First-principles data

PBEsol gives rhombohedral BaTiO3 in R3m a volume of 12.9 Å³/atom. When BaTiO3 (R3m) is measured, the volume is 12.84 Å³/atom (diffraction).
PBEsol predicts that ScB2AlN4 in P3m1 has a volume of 9.0 Å³/atom.
PBEsol gives TaNbCS in Imm2 a volume of 13.2 Å³/atom.
GFN1-xTB (tight binding) predicts that InAl<sub>3</sub>P<sub>2</sub>As<sub>2</sub> in P1, No. 1 has a volume of 22.5 Å³/atom.
SevenNet-l3i5 (machine-learned potential) gives Ga<sub>2</sub>YLaO<sub>6</sub> in R32, No. 155 a volume of 11.8 Å³/atom.
SevenNet-0 (machine-learned potential) predicts that SnFe<sub>3</sub> in P6<sub>3</sub>/mmc, No. 194 has a volume of 13.9 Å³/atom. Experiment gives it a volume of 13.98 Å³/atom (diffraction).
SevenNet-l3i5 (machine-learned potential) predicts that Ba2SrHfTi2O9 in No. 156 has a volume of 13.5 Å³/atom.
PBEsol predicts that In<sub>8</sub>Mg<sub>4</sub>SbAs<sub>3</sub> in Cm, No. 8 has a volume of 24.7 Å³/atom.
LDA gives Sn<sub>5</sub>GeC<sub>6</sub> in P31m, No. 157 a volume of 14.8 Å³/atom.
r²SCAN+D3(BJ) predicts that Zn<sub>2</sub>Be<sub>2</sub>Se<sub>3</sub>Te in Pmm2, No. 25 has a volume of 20.8 Å³/atom.
PET-MAD-S 1.6 (machine-learned potential) predicts that hexagonal close-packed Al has a volume of 16.0 Å³/atom. In the lab, Al (Fm-3m) shows a volume of 16.60 Å³/atom (diffraction).
MACE-MPA-0 (machine-learned potential) predicts that TaDyO<sub>4</sub> in P2/c, No. 13 (remark: not the ground state) has a volume of 12.6 Å³/atom. When TaDyO4 (P2/c) is measured, the volume is 12.36 Å³/atom (diffraction).